Simulation summary

Formula  Space group  System  Theory  Remark  Result  observed
copper platinum oxide CuPtO2  Pmna  temperature: 300  Boltzmann equation in PET-OMat, on a structure that the potential relaxed and DFT didn't  without scattering by spins  lattice thermal conductivity along b at 300 K by the Boltzmann equation in a learned potential 18.78 W/(m K); lattice thermal conductivity along c at 300 K by the Boltzmann equation in a learned potential 27.43 W/(m K)  -
pyrochlore FeF3  -  temperature: 300  Boltzmann equation in PET-OMat, on a structure that the potential relaxed and DFT didn't  without scattering by spins  lattice thermal conductivity along b at 300 K by the Boltzmann equation in a learned potential 4.81 W/(m K); lattice thermal conductivity along c at 300 K by the Boltzmann equation in a learned potential 4.81 W/(m K)  -
RuAl2  I4/mmm  temperature: 300  Boltzmann equation in PET-MAD, on a structure that the potential relaxed and DFT didn't  without scattering by electrons  lattice thermal conductivity along b at 300 K by the Boltzmann equation in a learned potential 20.09 W/(m K); lattice thermal conductivity along c at 300 K by the Boltzmann equation in a learned potential 20.60 W/(m K)  RuAl2 (Fddd): thermal conductivity = 13 W/(m K) (polycrystal, 89% dense, 295 K, total conductivity of a poor electrical conductor)
CuO  P42/m  temperature: 300, grain: 50  Boltzmann equation in PET-OMat, on a structure that the potential relaxed and DFT didn't  without scattering by spins  lattice thermal conductivity along b at 300 K by the Boltzmann equation in a learned potential 9.45 W/(m K); lattice thermal conductivity along c at 300 K by the Boltzmann equation in a learned potential 9.25 W/(m K); mean lattice thermal conductivity in grains of 50 nm at 300 K by the Boltzmann equation in a learned potential 5.63 W/(m K)  CuO (C2/c): thermal conductivity = 17.7 W/(m K) (ceramic, 311 K, bulk density 6.76 g/cm3)
chromium fluoride CrF2  P21/c  temperature: 300  Boltzmann equation in PET-OMat, on a structure that the potential relaxed and DFT didn't  without scattering by spins  lattice thermal conductivity along b at 300 K by the Boltzmann equation in a learned potential 4.93 W/(m K); lattice thermal conductivity along c at 300 K by the Boltzmann equation in a learned potential 4.75 W/(m K)  -
indium vanadium oxide InV7O18  R32  temperature: 300  Boltzmann equation in PET-OMat, on a structure that the potential relaxed and DFT didn't  without scattering by spins  lattice thermal conductivity along b at 300 K by the Boltzmann equation in a learned potential 0.91 W/(m K); lattice thermal conductivity along c at 300 K by the Boltzmann equation in a learned potential 2.73 W/(m K)  -
rubidium indium tin germanide RbInSn3Ge2  Cmc21  temperature: 300  Boltzmann equation in PET-MAD, on a structure that the potential relaxed and DFT didn't  without scattering by electrons  lattice thermal conductivity along b at 300 K by the Boltzmann equation in a learned potential 3.52 W/(m K); lattice thermal conductivity along c at 300 K by the Boltzmann equation in a learned potential 2.26 W/(m K)  -
CrBO3  R-3c  temperature: 300  Boltzmann equation in PET-OMat, on a structure that the potential relaxed and DFT didn't  without scattering by spins  lattice thermal conductivity along b at 300 K by the Boltzmann equation in a learned potential 49.40 W/(m K); lattice thermal conductivity along c at 300 K by the Boltzmann equation in a learned potential 48.67 W/(m K)  -
nickel oxide Ni2O3  C2/m  temperature: 300  Boltzmann equation in PET-OMat, on a structure that the potential relaxed and DFT didn't  without scattering by spins  lattice thermal conductivity along b at 300 K by the Boltzmann equation in a learned potential 17.94 W/(m K); lattice thermal conductivity along c at 300 K by the Boltzmann equation in a learned potential 5.52 W/(m K)  -
GaGe2Si4As  C2/m  temperature: 300  Boltzmann equation in PET-MAD, on a structure that the potential relaxed and DFT didn't  without scattering by electrons  lattice thermal conductivity along b at 300 K by the Boltzmann equation in a learned potential 55.03 W/(m K); lattice thermal conductivity along c at 300 K by the Boltzmann equation in a learned potential 45.91 W/(m K)  -
Fe4 O9 Sb2  Pbam  temperature: 300  Boltzmann equation in PET-OMat, on a structure that the potential relaxed and DFT didn't  without scattering by spins  lattice thermal conductivity along b at 300 K by the Boltzmann equation in a learned potential 5.20 W/(m K); lattice thermal conductivity along c at 300 K by the Boltzmann equation in a learned potential 5.28 W/(m K)  -
strontium copper oxide Sr3Cu4O8  P21/c  temperature: 300  Boltzmann equation in PET-OMat, on a structure that the potential relaxed and DFT didn't  without scattering by spins  lattice thermal conductivity along b at 300 K by the Boltzmann equation in a learned potential 1.48 W/(m K); lattice thermal conductivity along c at 300 K by the Boltzmann equation in a learned potential 3.91 W/(m K)  -
Al1 Hf1 Mn2 N5 Si1  P21  temperature: 300, grain: 20  Boltzmann equation in PET-OMat, on a structure that the potential relaxed and DFT didn't  without scattering by spins  lattice thermal conductivity along b at 300 K by the Boltzmann equation in a learned potential 12.13 W/(m K); lattice thermal conductivity along c at 300 K by the Boltzmann equation in a learned potential 11.13 W/(m K); mean lattice thermal conductivity in grains of 20 nm at 300 K by the Boltzmann equation in a learned potential 2.35 W/(m K)  -
magnesium vanadium oxide Mg4VO5  R-3m  temperature: 300  Boltzmann equation in PET-OMat, on a structure that the potential relaxed and DFT didn't  without scattering by spins  lattice thermal conductivity along b at 300 K by the Boltzmann equation in a learned potential 22.77 W/(m K); lattice thermal conductivity along c at 300 K by the Boltzmann equation in a learned potential 15.47 W/(m K)  -
intermetallic Ta2Ru4CdSn  I41/amd  temperature: 300  Boltzmann equation in PET-MAD, on a structure that the potential relaxed and DFT didn't  without scattering by electrons  lattice thermal conductivity along b at 300 K by the Boltzmann equation in a learned potential 14.62 W/(m K); lattice thermal conductivity along c at 300 K by the Boltzmann equation in a learned potential 14.21 W/(m K)  -
sodium molybdenum oxide NaMoO2  R-3m  temperature: 300  Boltzmann equation in PET-OMat, on a structure that the potential relaxed and DFT didn't  without scattering by spins  lattice thermal conductivity along b at 300 K by the Boltzmann equation in a learned potential 19.54 W/(m K); lattice thermal conductivity along c at 300 K by the Boltzmann equation in a learned potential 4.81 W/(m K)  -
Ag2 Co2 In1 O12 P3  C2/c  temperature: 300  Boltzmann equation in PET-OMat, on a structure that the potential relaxed and DFT didn't  without scattering by spins  lattice thermal conductivity along b at 300 K by the Boltzmann equation in a learned potential 0.78 W/(m K); lattice thermal conductivity along c at 300 K by the Boltzmann equation in a learned potential 1.24 W/(m K)  -
lanthanum lutetium vanadium oxide LaLuV2O6  Pmn21  temperature: 300  Boltzmann equation in PET-OMat, on a structure that the potential relaxed and DFT didn't  without scattering by spins  lattice thermal conductivity along b at 300 K by the Boltzmann equation in a learned potential 3.79 W/(m K); lattice thermal conductivity along c at 300 K by the Boltzmann equation in a learned potential 4.87 W/(m K)  -
zinc manganese tungsten nitride ZnMn2WN4  I-4  temperature: 300  Boltzmann equation in PET-OMat, on a structure that the potential relaxed and DFT didn't  without scattering by spins  lattice thermal conductivity along b at 300 K by the Boltzmann equation in a learned potential 11.42 W/(m K); lattice thermal conductivity along c at 300 K by the Boltzmann equation in a learned potential 11.24 W/(m K)  -
hexagonal ZrO  P-62m  temperature: 300  Boltzmann equation in PET-MAD, on a structure that the potential relaxed and DFT didn't  without scattering by electrons; metallic, and in good metals electrons carry most of the heat; the lattice part leaves out scattering by electrons, so may be too high  lattice thermal conductivity along b at 300 K by the Boltzmann equation in a learned potential 30.71 W/(m K); lattice thermal conductivity along c at 300 K by the Boltzmann equation in a learned potential 34.28 W/(m K)  -
intermetallic Mg2Zr4Pt4Sn5  R3m  temperature: 300  Boltzmann equation in PET-MAD, on a structure that the potential relaxed and DFT didn't  without scattering by electrons  lattice thermal conductivity along b at 300 K by the Boltzmann equation in a learned potential 3.27 W/(m K); lattice thermal conductivity along c at 300 K by the Boltzmann equation in a learned potential 2.14 W/(m K)  -
Cs1 Ir2 O12 Rb1 Ta2  Imm2  temperature: 300  Boltzmann equation in PET-OMat, on a structure that the potential relaxed and DFT didn't  without scattering by spins  lattice thermal conductivity along b at 300 K by the Boltzmann equation in a learned potential 1.13 W/(m K); lattice thermal conductivity along c at 300 K by the Boltzmann equation in a learned potential 1.07 W/(m K)  -
MnCN2  R-3m  temperature: 300  Boltzmann equation in PET-OMat, on a structure that the potential relaxed and DFT didn't  without scattering by spins  lattice thermal conductivity along b at 300 K by the Boltzmann equation in a learned potential 7.76 W/(m K); lattice thermal conductivity along c at 300 K by the Boltzmann equation in a learned potential 8.37 W/(m K)  -
copper palladium oxide CuPdO2  I4122  temperature: 300  Boltzmann equation in PET-OMat, on a structure that the potential relaxed and DFT didn't  without scattering by spins  lattice thermal conductivity along b at 300 K by the Boltzmann equation in a learned potential 30.76 W/(m K); lattice thermal conductivity along c at 300 K by the Boltzmann equation in a learned potential 34.28 W/(m K)  -